Calculated properties

DFT-PBE gives V2CrFe in P4/mmm a density of states within about 0.2 eV of the Fermi level of 0.650 states/eV per atom and a mean Fermi velocity of 2.337 10⁵ m/s.
SCAN predicts that Sr2HfTiO6 in #25 (+1.5% shear deformation between [010] and [100]) (remark: doubtful) has a hole mass (harmonic mean over directions) of 1.323 m_e.
DFT-PBEsol gives ZrSiO4 in #216 (remark: without LO-TO splitting) a highest zone-center phonon of 1042 cm-1. When ZrSiO4 (zircon, tetragonal, I41/amd) is measured, the highest zone-centre phonon is 1008 cm⁻¹ (Raman spectroscopy).
DFT-PBE predicts that Sr7CaTi8O24 in Pm-3m (+0.5% biaxial strain in the (111) plane) has an energy relative to the unstrained cell of 0.558 meV/atom and a mean in-plane stress, positive in tension of 1.685 GPa.